Crystal	Symmetry	Case	Method	V/N [A^3/atom]	experiment
ScPt₂In	P4/mmm	-	DFT (PBEsol)	17.3	-
PtSn₄	Ccce	-	PET-MAD-S 1.6 (machine-learned potential)	24.0	volume = 23.39 Å³/atom (diffraction)
ordered CdS₀.₂₅Se₀.₇₅	Pm	(001) in-plane biaxial strain of -0.8%	Stillinger-Weber (force field)	26.7	-
InGaS2Se	Cm	-	DFT (LDA)	23.4	-